Simulation summary

At the PET-OMAD-S (machine-learned potential) level, ordered Hg0.6Mg0.4Te (R-3m) shows an atomic volume of 27 Å^3/atom.
At the HSEsol level, Mn2IrRh2PtAl2 (P-4m2) shows an atomic volume of 14 Å^3/atom.
At the PET-OMat-S (machine-learned potential) level, Ru3Si (Fm-3m) shows an atomic volume of 14 Å^3/atom.
According to HSE, Zr6RuCd2 (P-62m) has an atomic volume of 22 Å^3/atom.
At the GGA-PBEsol level, NpTe (Pm-3m) shows an atomic volume of 25 Å^3/atom.
In experiments on unstrained MoP (P-6m2), the volume is 14.35 Å³/atom (diffraction). According to DFT-LDA, MoP (P6_3/mmc) (+1% biaxial strain parallel to (0001)) has an atomic volume of 14 Å^3/atom.
At the r2SCAN+rVV10 level, W2TiMoS8 (P3m1) shows an atomic volume of 18 Å^3/atom.
According to vdW-DF-cx, SrWPO2 (P4/mmm) (4 GPa) has an atomic volume of 15 Å^3/atom.
In the lab, unstrained MoPt2 (Immm) shows a volume of 15.06 Å³/atom (diffraction). According to HSE, MoPt2 (Immm) (+2% biaxial strain parallel to (010)) has an atomic volume of 15 Å^3/atom.
According to r2SCAN+D3(BJ), ordered GaTe0.5S0.5 (P-3m1) (uniaxially strained by +0.8% along [1-100]) has an atomic volume of 26 Å^3/atom.
At the r²SCAN level, Rb3ReH6 (Fm-3m) shows an atomic volume of 17 Å^3/atom.
According to HSE, beta-Ge3N4 (P63/m) has an atomic volume of 12 Å^3/atom.
When Cl (Cmce) is measured, the volume is 27.53 Å³/atom (22 K, diffraction). At the r2SCAN+D3(BJ) level, Cl (C2/m) shows an atomic volume of 28 Å^3/atom.
According to DFT-LDA, WGe2 (P6_222) has an atomic volume of 15 Å^3/atom.
At the GGA-PBEsol level, Pb4Sn3S6Se (Cm) (uniaxially strained by +2% along [010]) shows an atomic volume of 25 Å^3/atom.
According to HISS, ZrCuAl (Imma) has an atomic volume of 16 Å^3/atom.
According to r²SCAN, AuNi2InSb (P3m1) has an atomic volume of 17 Å^3/atom.
Experiment gives unstrained SrTiO3 (I4/mcm) a volume of 11.84 Å³/atom (diffraction). According to HSE, tetragonal SrTiO3 (I4/mcm) (+1.5% biaxial strain in the (110) plane) has an atomic volume of 12 Å^3/atom.
At the optB88-vdW level, Ti6Ga2S (Fm-3m) shows an atomic volume of 17 Å^3/atom.
At the GGA-PBEsol level, Rb4TiVF10 (C2/m) shows an atomic volume of 18 Å^3/atom.
According to MACE-MPA-0 (machine-learned potential), MgZrPd2 (I-4m2) has an atomic volume of 18 Å^3/atom.
According to GGA-PBEsol, Zr2OsCo (R-3m) (+1.5% biaxial strain parallel to (110)) (remark: not the ground state) has an atomic volume of 17 Å^3/atom.
When TeO2 (P41212) is measured, the volume is 14.66 Å³/atom (diffraction). According to CHGNet 0.3.0 (machine-learned potential), TeO2 (Ima2) has an atomic volume of 17 Å^3/atom.
At the vdW-DF-C09 level, Sc4NO3 (Pm-3m) shows an atomic volume of 11 Å^3/atom.